- chalcopyrite cadmium germanium arsenide, point defect Fe_Cd, 1 in 8: r²SCAN (remark: doubtful) ΔE_sub 0.92 eV
- monoclinic Ti8CoNi3 [C2/m]: PBEsol (remark: doubtful: it relaxed to a cell whose proportions differ from the given one's by over 8%) theoretical band gap Eg 0.00 eV
- trigonal Sr5CaZn4Ga2 [P3m1]: r²SCAN electronic density of states near the Fermi level (within about 0.4 eV) 0.608 states/eV per atom, enthalpy of mixing ΔH_mix from the P-3m1 end members Ca3Zn2Ga and Sr3Zn2Ga 7.200 meV/atom
- rhombohedral nickel trifluoride [R-3]: HISS largest atomic spin magnetic moment 1.613 μB
- trigonal Co3AgCu2 [P3m1], (11-20) surface plane, 3.8 Å film: optB88-vdW (remark: doubtful: it includes the strain energy of another functional's geometry) specific surface energy 2.07 J m⁻²
- orthorhombic CsPO2H2 [Pnma]: HSE06 (remark: doubtful: two programs disagree under PBEsol) unit cell dimension c 8.109 angstrom [lab value: a = 8.378, b = 6.627, c = 7.917 Å (298 K, diffraction, on the paper's own axes)]
- tetragonal TaCoAl2 [P4/mmm], (110) surface plane, 12.0 Å film: HSE06 theoretical band gap Eg 0.00 eV
- monoclinic K2NaTlI4 [P2/m], point defect O_i⁰, 32-atom cell: HSE06 theoretical largest energy gap near the Fermi level 3.333 eV, theoretical highest occupied to lowest unoccupied eigenvalue gap 3.333 eV
- tetragonal uranium oxysulphide [P4/nmm]: PBEsol volume per atom 15.4 Å³ per atom [lab value: volume 16.48 Å³/atom (diffraction)]
- orthorhombic InAl4AsSb4 [Imm2]: PBEsol E_f -0.14 eV per atom
- Ga5N2As3 [C2], neutral O interstitial, 30-atom cell: B1WC theoretical largest energy gap near the Fermi level 1.367 eV, theoretical highest occupied to lowest unoccupied eigenvalue gap 1.367 eV
- rhombohedral cesium calcium iodide [R-3c], point defect I_i⁰, 30-atom cell: HSE06 (remark: doubtful: the cell, or its vacuum, may be too small for this result) theoretical largest energy gap near the Fermi level 2.992 eV, theoretical highest occupied to lowest unoccupied eigenvalue gap 1.126 eV, largest atomic spin magnetic moment 0.426 μB
- tetragonal CaRh2Si2 [I4/mmm], (100) surface plane, 4.0 Å film: SevenNet-0 (machine-learned potential) specific surface energy 1.38 J m⁻²
- Ga3B2As5 [Imm2], neutral As vacancy (next to 2 B and 2 Ga), 50-atom cell: PBEsol (remark: doubtful: it relaxed to a cell whose proportions differ from the given one's by over 8%) total spin magnetic moment of the cell 0.834 μB, largest atomic spin magnetic moment 0.160 μB
- rhombohedral dicalcium nitride [R-3m], point defect O_N, 1 in 16: SCAN+rVV10 (remark: doubtful: it includes the strain energy of another functional's geometry) ΔE_sub -3.77 eV
- tetragonal MnCo3 [I4/mmm], (100) surface plane, 5.2 Å film: PBEsol specific surface energy 3.23 J m⁻²
- Mn2Ge, (10-10) film, about 14 Å thick, with Fe for the outermost Mn: HSE06 (remark: doubtful) workfunction 4.51 eV
- monoclinic CaAg6Al6 [C2/m]: r²SCAN a 10.81 angstrom, unit-cell edge length b 9.046 angstrom, unit cell dimension c 5.376 angstrom
- monoclinic Zn3SeTe2 [Cc], (010) surface plane, 6.3 Å film: HSE06 theoretical minimum direct energy gap 2.566 eV
- MnPd4Ni4 [I4/mmm]: HSE06 electronic density of states near the Fermi level (within about 0.4 eV) 0.314 states/eV per atom, spin polarization P close to the Fermi level -35.47 %, largest atomic spin magnetic moment 4.111 μB
- monoclinic ZrTiTe4 [P2/m], point defect Ga_Ti, 1 in 4: r2SCAN+rVV10 a 6.626 angstrom, unit-cell edge length b 3.916 angstrom, unit cell dimension c 6.801 angstrom, average distance from the impurity site to the 6 nearest atoms 2.847 angstrom, change in cell volume per atom 1.165 %
- tetragonal IrPdNi2Si2 [P4mm]: r²SCAN volume per atom 12.3 Å³ per atom
- rhombohedral Hf3TiS8 [R-3m]: HSE06+D3 theoretical minimum direct energy gap 1.405 eV
- triclinic MnCoPt4Ni8 [P-1]: r²SCAN electronic density of states near the Fermi level (within about 0.4 eV) 0.916 states/eV per atom, spin polarization P close to the Fermi level -64.52 %, largest atomic spin magnetic moment 3.911 μB, enthalpy of mixing ΔH_mix from the C2/m end members CoPt2Ni4 and MnPt2Ni4 -8.823 meV/atom